At the r²SCAN level, Sc$_{2}$SbTe in #166 (fixed Sc$_{2}$SbSe cell) shows a basal-plane ρλ of 14.92 10⁻¹⁶ Ω m² and a ρλ along the c-axis of 15.68 10⁻¹⁶ Ω m². At the r²SCAN level, ordered HgS$_{0.75}$Se$_{0.25}$ in #139 shows a minimum optical phonon frequency ω$_{min}$ at the Γ point (imaginary modes negative) of 39.36 cm-1. According to HSE06, CsKHgO$_{2}$ in #107 has a calculated VBM–CBM gap of 3.46 eV. At the r²SCAN level, HfZrGe$_{2}$O$_{8}$ in #119 (+0.8% equibiaxial strain in (100)) shows a volume of 11.8 Å³/atom. According to MACE-MPA-0 (machine-learned potential), ScAgGa in #187 has a formation energy from the elements of -0.45 eV atom⁻¹. At the LDA level, 1T-PtS$_{2}$ (+3% equibiaxial strain in (10$\bar{1}$0)) shows a volume of 17.4 Å³/atom. In experiments on unstrained PtS2 (P-3m1), the volume is 18.26 Å³/atom (diffraction). According to PBEsol, TaNbNi in P4/nmm has a calculated VBM–CBM gap of 0.00 eV. At the HSE06 level, Ba$_{4}$Mg$_{2}$BiAsSb$_{2}$ in #6 shows a formation energy from the elements of -1.05 eV atom⁻¹. According to PBEsol, Zr$_{4}$W in #87 (remark: without LO-TO splitting) has a highest optical phonon frequency at Γ of 191 cm-1. According to PET-OMat-S (machine-learned potential), Pb$_{7}$S$_{2}$Se$_{2}$Te$_{3}$ in #166 has an elastic constant C$_{44}$ of 34.36 GPa, a Poisson's ratio (Voigt–Reuss–Hill average) of 0.291, a v$_{L}$ (polycrystal) of 3.039 km/s, a transverse sound velocity v$_{t}$ of the polycrystalline aggregate of 1.649 km/s and a Θ$_{D}$ (elastic) of 173.8 K. At the PET-MAD-S 1.6 (machine-learned potential) level, zinc-blende MgSe in F-43m (-2.25% biaxial strain in the (110) plane, other dimensions held) shows an energy difference ΔE with respect to the unstrained lattice of 9.461 meV atom⁻¹ and an average in-plane stress (tensile positive) of -2.623 GPa. According to HSE06, BaLa$_{2}$O$_{2}$ in #139 has an elastic constant C$_{33}$ of 44.93 GPa, an elastic constant C$_{44}$ of 2.32 GPa and a Poisson's ratio (Voigt–Reuss–Hill average) of 0.325. According to HISS+SOC, BaAgZn$_{2}$Ga in #44 (at a pressure of 2 GPa) has a volume of 22.3 Å³/atom. According to LDA, ZrTiAg$_{2}$Cu$_{2}$In$_{2}$ in #115 has a formation energy from the elements of -0.13 eV atom⁻¹. At the r²SCAN level, CsKZn$_{2}$P$_{2}$ in #164 shows a formation energy from the elements of -0.56 eV atom⁻¹. At the LDA level, Ti$_{4}$ZnInC$_{2}$ in #187 shows a formation energy from the elements of -0.67 eV atom⁻¹. At the LDA level, SbGa$_{2}$NAs$_{2}$ in #44 shows a DOS within ~0.2 eV of E$_{F}$ of 0.316 states/eV per atom. According to r²SCAN, ordered Sr$_{0.2}$Ca$_{0.8}$O in #12 has a minimum optical phonon frequency ω$_{min}$ at the Γ point (imaginary modes negative) of 132.0 cm-1, an average ε$_{∞}$ of 3.528 and a long-wavelength index of refraction (isotropic average) of 1.878. According to SevenNet-0 (machine-learned potential), CdSnS$_{2}$ in #123 (fixed CdPbS$_{2}$ cell) has a minimum optical phonon frequency ω$_{min}$ at the Γ point (imaginary modes negative) of -107.7 cm-1. According to PBEsol, ScGa$_{5}$N$_{6}$ in #115 has a volume of 11.8 Å³/atom. At the r²SCAN level, Hf4MoPd in P4/mmm (on the lattice of Ti4MoPd) shows an average nearest-neighbor distance of 2.707 Å and an avg. NN distance at the Hf site (14 neighbors) of 2.940 Å. According to r²SCAN, Ti$_{2}$WNbC$_{4}$ in #99 has a DOS within ~0.2 eV of E$_{F}$ of 0.344 states/eV per atom. At the mBEEF level, Ba2Ca2P2O in I4/mmm shows a formation energy from the elements of -1.87 eV atom⁻¹. At the r²SCAN level, HfMo$_{5}$Ga$_{2}$ in #115 (fixed HfCr$_{5}$Ga$_{2}$ cell) (remark: doubtful) shows a DOS within ~0.2 eV of E$_{F}$ of 0.461 states/eV per atom.